TiO2(B) (C2/m), (100) surface, 5.9 Å film
functional: HSE06 hybrid DFT
conduction band minimum below the vacuum level: 4.0 eV
observed: TiO2 (phase not stated): electron affinity 4 eV

CsBiF6, (11-20) film, about 8 Å thick, with Cl for the outermost F
functional: DFT (PBEsol)
mean NN distance: 2.198 Å
thickness d from the bottommost to the topmost atom: 8.634 Å
nearest-neighbor distance between a substituted site and the rest of the film: 2.408 Å

MgY2C2 (P-6m2, #187), In replacing Mg, 1/7 substitution
functional: MACE-MPA-0 (machine-learned potential)
substitutional energy: -0.4 eV

ordered Cd0.5Zn0.5Se (R3m, #160)
functional: DFT (PBE)
lattice constant a: 4.208 Å
unit-cell edge length c: 20.79 Å
calculated density: 5.247 g/cc
mean NN distance: 2.533 Å
mean interatomic distance between cadmium and its 4 nearest neighbouring atoms: 2.647 Å

GeSi2N4 (P21/m), (010) surface, 4.4 Å film
functional: DFT (PBEsol)
mean NN distance: 1.700 Å
slab thickness d between the centres of the outermost atoms: 3.670 Å
minimum interatomic distance: 1.615 Å

geversite (PtSb2)
functional: DFT (PBE)
cell volume per atom: 23 A^3/atom
observed: volume 22.28 Å³/atom (diffraction)

SiTeS (I212121, #24)
functional: r2SCANh
remark: doubtful: it includes the strain energy of another functional's geometry
mixing energy relative to SiS2 and SiTe2 in the I-42d structure: 39.98 meV/atom

Ge3Si2C (P3m1), (11-20) surface, 7.4 Å film
functional: DFT (PBEsol)
remark: doubtful: the gap is so narrow that the bands may be crossed or inverted
computed band-gap energy: 0.0 eV

C49 TiSi2 (Cmcm), neutral Si vacancy (8-fold site), 30-atom cell
functional: DFT (PBEsol)
average outward displacement of the defect's nearest neighbors: -0.032 Å
largest displacement magnitude among host-lattice atoms: 0.122 Å

B2NP (R3m, #160), (11-20) surface, 4.4 Å thick layer
functional: DFT (PBE)
surface energy σ: 0.9 J/m^2

Pb4FeRuTa2O12 (I4/mmm, #139)
functional: DFT (PBEsol)
computed band-gap energy: 0.0 eV

SrSi2 (R-3m), (11-20) surface, 9.7 Å film
functional: DFT (PBE)
computed band-gap energy: 0.0 eV
observed: bulk SrSi2 (P4132): band gap 0.04 eV (infrared optical conductivity)

ordered Na0.75Li0.25S (P-6m2, #187), (11-20) surface, 10.8 Å thick layer
functional: DFT (PBE)
VBM depth below vacuum: 4.2 eV

InAlSbAs (P3m1), (11-20) surface, 10.9 Å film
functional: PBEsol0
conduction band minimum below the vacuum level: 3.7 eV

rock-salt CsF, (110) surface, 4.3 Å thick layer
functional: PET-MAD-S 1.6 (machine-learned potential)
surface energy σ: 0.3 J/m^2

ZrTiNbN3 (P3m1, #156), (11-20) surface, 7.7 Å thick layer
functional: r2SCAN meta-GGA
mean density of states in a window of roughly ±0.2 eV centred on E_F: 0.465 states/eV per atom

NbWTe3S, sheet
functional: DFT (PBE)
remark: doubtful: it includes the strain energy of another functional's geometry
ΔE_mix vs. isostructural 2D NbWS4 and 2D NbWTe4: 27.19 meV/atom

ZrAlC2 (P4/mmm), (110) surface, 4.6 Å film
functional: DFT (PBEsol)
work function: 4.2 eV

Zn5S3Se2 (R3m), (11-20) surface, 3.9 Å film
functional: SevenNet-0 (machine-learned potential)
surface energy σ: 0.3 J/m^2

YNbO4 (P2/c, #13), (001) surface, 5.3 Å thick layer
functional: DFT (PBEsol)
mean NN distance: 1.909 Å
slab thickness d between the centres of the outermost atoms: 4.514 Å
minimum interatomic distance: 1.817 Å

ordered W0.5Mo0.5Al5 (P312, #149)
functional: DFT (PBEsol)
lattice constant a: 4.877 Å
unit-cell edge length c: 8.827 Å

PtHg2GaPb2 (R-3m, #166), Ge replacing Ga, 1/4 substitution
functional: DFT (PBE)
mean density of states in a window of roughly ±0.4 eV centred on E_F: 0.399 states/eV per atom

ordered GaTe0.5Se0.5 (P63mc, #186), two-dimensional (2D) nanosheet, 3-layer stack
functional: HSE06@PBE
remark: doubtful
VBM depth below vacuum: 4.8 eV

Ag, (001) slab, thickness ≈ 10 Å
functional: RPBE
work function: 4.0 eV